r²SCAN+rVV10 run on ordered Cd₀.₁₂₅Zn₀.₈₇₅S [Pm], point defect As_{S} (site 6 of 8), on 1 of 16 sublattice sites (remark: doubtful) finished: net spin moment of the cell = 0.333 μB, largest spin moment on one atom = 0.107 μB
RS-DDH run on Sb₃O₄Cl [P2/c], point defect V_{Cl}×, supercell of 32 atoms (remark: doubtful: the result may have an error that comes from the set-up or the analysis) finished: largest spin moment on one atom = 0.051 μB
r²SCAN run on Fe₂Pd₃Au intermetallic [P4/mmm], (110) facet, 5.8-Å-thick slab finished: surface energy = 1.67 J/m2
HSE06 run on MgYCuP2 [P3m1], (11-20) surface, 8.0 Å film finished: calculated smallest direct gap = 1.755 eV
LDA run on D019 MoIr₃(10-10) surface, 9.5-Å-thick slab finished: work function = 4.84 eV
r²SCAN run on In₆P₂As₃Sb [P-4m2], point defect Se_{Sb}, on 1 of 4 sublattice sites finished: substitution energy = -0.38 eV
AM05 run on ordered CaGa₀.₅Al₀.₅ [Cmcm], point defect Ga_{Al}×, supercell of 32 atoms finished: density of states within about 0.4 eV of the Fermi level = 0.617 states/eV per atom
HSE12+SOC run on ordered In₀.₅Ga₀.₅As₀.₅Sb₀.₅ [P222₁] finished: calculated smallest direct gap = 0.218 eV
LDA run on B-niobium(V) oxide [C2/c], point defect H_{O} (next to 3 Nb), on 1 of 20 sublattice sites finished: net spin moment of the cell = 0.929 μB, largest spin moment on one atom = 0.441 μB
MACE-MPA-0 (machine-learned potential) run on scandium iron cobalt antimonide ScFeCo₂Sb₂ [Pmn2₁] finished: formation energy = -0.30 eV/atom
PBEsol run on Ti₂Si₂MoC₅ [R3m], point defect Ti_{Si}× (site 2 of 2), supercell of 40 atoms finished: density of states within about 0.4 eV of the Fermi level = 0.319 states/eV per atom
HSE06 run on kesterite Cu2ZnGeS4 [I-4] finished: calculated widest gap near the Fermi level = 1.961 eV, calculated gap between filled and empty levels = 1.961 eV; vs lab value: band gap 2.07 eV (300 K, optical transmission)
r²SCAN+D3(BJ) run on CuP₂BiSe₆ [R-3], two-dimensional structure, 1L finished: hole mass (harmonic mean over directions) = 0.978 m_e
PET-OMAD-S (machine-learned potential) run on ordered Mg₀.₆Cd₀.₂Zn₀.₂S₀.₆Se₀.₄ [Cm] finished: volume = 23.6 Å³/atom
HSE06 run on potassium calcium tin sulfide K₂CaSn₂S₄ [C2/m], point defect Caᵢ×, vs. pure elements, 27 atoms/cell finished: formation energy = -1.45 eV
LDA+SOC run on CoPt₂ intermetallic [I4/mmm] finished: density of states within about 0.2 eV of the Fermi level = 1.081 states/eV per atom, largest spin moment on one atom = 1.838 μB, largest orbital moment on one atom, in size = 0.060 μB
r²SCAN run on β-triuranium octaoxide, point defect Hf_{U} (site 1 of 3), on 1 of 12 sublattice sites finished: calculated widest gap near the Fermi level = 1.270 eV, calculated gap between filled and empty levels = 0.000 eV; vs lab value: U3O8 (Amm2): band gap 1.89 eV (film, UV-vis spectroscopy)
PBEsol run on ordered In₀.₁₂₅Ga₀.₆₂₅Al₀.₂₅N [C222], point defect P_{N} (next to 1 Al, 2 Ga and 1 In), on 1 of 16 sublattice sites finished: substitution energy = 2.36 eV
r²SCAN-L run on ScAg2Sb [P4/mmm] finished: density of states within about 0.4 eV of the Fermi level = 0.301 states/eV per atom
HSE06 run on lanthanum scandium palladium silicide La₂ScPd₄Si₃ [P-4m2] finished: density of states within about 0.4 eV of the Fermi level = 0.487 states/eV per atom
HISS run on ordered CdS₀.₆Se₀.₂Te₀.₂(010) surface [Imm2], 8.5-Å-thick slab finished: calculated band gap = 2.15 eV
HSEsol run on CrB-type nickel monoboride, point defect P_{B}, on 1 of 12 sublattice sites finished: density of states within about 0.4 eV of the Fermi level = 0.220 states/eV per atom
PBEsol run on TaPt₂ intermetallic [Cmcm] finished: formation energy = -0.76 eV/atom
PBEsol run on rubidium platinum hydride Rb₂PtH₆ [Fm-3m] finished: volume = 16.6 Å³/atom